Compound & Symmetry & System & Theory & Remark & Result & measured \\
\hline
tetragonal thallium gallium ditelluride (TlGaTe₂) & #140 & (110) surface & r2SCAN+rVV10 & may be polar & surface energy 0.60 J m-2 & - \\
eulytine (bismuth orthosilicate) & - & - & hybrid DFT (HSE06) & - & calculated smallest direct band-gap energy Eg,dir 5.40 eV; calculated band-gap energy (incl. SOC) 4.72 eV & optical gap 4.35 eV (single crystal, transmission cut-off wavelength) \\